Simulation summary

Compound; Space group; System; measured; Theory; Remark; Result
NbZr2CN2; #156; -; -; PBEsol; -; "resistivity–mean free path product in the basal plane 8.885 10⁻¹⁶ Ω m²; product of resistivity and electron mean free path along the c direction 10.47 10⁻¹⁶ Ω m²; Poisson's ratio (Voigt–Reuss–Hill average) 0.239; longitudinal sound velocity vl (polycrystalline) 8.247 km/s; transverse acoustic velocity vT in polycrystalline form 4.832 km/s; elastic-constant Debye temperature TD 704.8 K"
antifluorite Li2Te; -; -; -; HSE06@PBE; -; calculated energy gap 3.10 eV
ε-ZrH2; I4/mmm; at 5 GPa; -; PBEsol; doubtful; "modulus of rigidity (Hill average) 38.36 GPa; Hill-averaged Young's modulus 106.6 GPa; C44 40.08 GPa; Poisson's ratio (Voigt–Reuss–Hill average) 0.389; longitudinal sound velocity vl (polycrystalline) 5.944 km/s; transverse acoustic velocity vT in polycrystalline form 2.533 km/s"
IrSn2; #225; -; volume 21.22 Å³/atom (diffraction); PBEsol; -; volume per atom 21.3 Å³ per atom
AgCuAl2; #10; -; -; PBE; -; "density of electronic states g(E) within roughly 0.2 eV on either side of the Fermi level 0.330 states/eV per atom; average vF 8.903 10⁵ m/s; modulus of rigidity (Hill average) 29.95 GPa; Hill-averaged Young's modulus 81.64 GPa; Poisson's ratio (Voigt–Reuss–Hill average) 0.363; longitudinal sound velocity vl (polycrystalline) 4.782 km/s"
rock-salt ScAs; #225; pressure: 2 GPa; ScAs (Fm-3m) at ambient pressure: resistivity 219 μΩ cm (powder, 300 K, four-lead); PBEsol; -; ρ(300 K) 13.0 uOhm cm
ScInAlN3; #156; -; -; PBEsol; -; effective mass of electrons 0.52 m0
InAl2Sb2As; #119; -; -; LDA; -; effective mass of electrons 0.04 m0